Calculated properties

Formula & Space group & System & Method & Remark & Result & experiment \\
\hline
Al2Te2ClBr & Cm & neutral Cl vacancy, 36-atom cell, from the pure elements & GAM & doubtful: it includes the strain energy of another functional's geometry & defect formation energy 3.12 eV & - \\
Ag$_{2}$Ni$_{3}$Rh & #1 & - & HSE12s & doubtful: the cells may differ in a second way, such as a distortion that only some of them made, so their differences needn't come from the stated change & net moment 0.64 μB per atom & - \\
Hf3ZrC3N & Cm & neutral C vacancy (site 3 of 6), 48-atom cell, from the pure elements & MS0 & doubtful: it includes the strain energy of another functional's geometry & defect formation energy 1.64 eV & - \\
As$_{2}$MgO$_{6}$ (11$\bar{2}$0) & #162 & slab thickness = 9.6 Å & SCAN+rVV10 & - & electron affinity 5.31 eV & - \\
L12 MnPt$_{3}$ & #221 & substitutional Fe impurity at the Mn site ($\mathrm{Fe_{Mn}}$), 1 in every 8 substituted & DFT (LDA) & - & spin polarisation near the Fermi level 29.66 %; net spin moment of the cell 33.35 μB; largest spin moment on one atom 3.644 μB & - \\
HfWO4 & Cmmm & (100) surface, 13.5 Å film & DFT (r2SCAN) & - & surface energy 0.91 J/m² & - \\
GaIn$_{3}$Pd$_{8}$Sc$_{2}$Zn$_{2}$ & #71 & - & DFT (r2SCAN) & - & energy of formation -0.69 eV per atom & - \\
AlB2-type B$_{2}$Y & #191 & substitutional Cl impurity at the B site ($\mathrm{Cl_{B}}$), 1 in every 16 substituted & hybrid DFT (HSE06) & - & density of states within about 0.4 eV of the Fermi level 0.220 states/eV per atom & - \\
GeNi$_{5}$ (100) & #12 & slab thickness = 3.7 Å & HISS & doubtful: the run may have ended in a false, metastable or unconverged electronic or spin state & density of states within about 0.2 eV of the Fermi level 0.285 states/eV per atom; spin polarisation near the Fermi level -13.04 %; largest spin moment on one atom 0.974 μB & - \\
GdCu2Ge2 & I4/mmm, no. 139 & (100) slab, 4.0 Å thin film & hybrid DFT (HSE06) & - & work function 4.27 eV & - \\
W2Mo3S9Se & Cm & sheet, 2 layers & r²SCAN+D3(BJ) & doubtful & ionization potential 5.38 eV & - \\
Ag$_{2}$CaF$_{8}$Zn & #12 & - & vdW-DF3-opt2 & - & density of states within about 0.4 eV of the Fermi level 0.407 states/eV per atom & - \\
alpha-O$_{5}$V$_{2}$ & - & substitutional Li impurity at the vanadium site ($\mathrm{Li_{V}}$), 1 in every 8 substituted & DFT (PBEsol) & - & substitution energy 6.11 eV & - \\
NbO$_{4}$V (001) & #13 & slab thickness = 5.0 Å & DFT (r2SCAN) & - & electron affinity 4.67 eV & - \\
tetragonal GdNbO$_{4}$ & - & - & DFT (PBEsol) & - & theoretical band gap 3.47 eV & GdNbO4 (monoclinic fergusonite, C2/c): band gap 4.93 eV (powder, UV-vis diffuse reflectance) \\
Zn2SiO4 & I-42d & Se substituting for Si, 1 in 6 & PET-OMat-S+D3(BJ) (machine-learned potential) & - & substitution energy 8.15 eV & - \\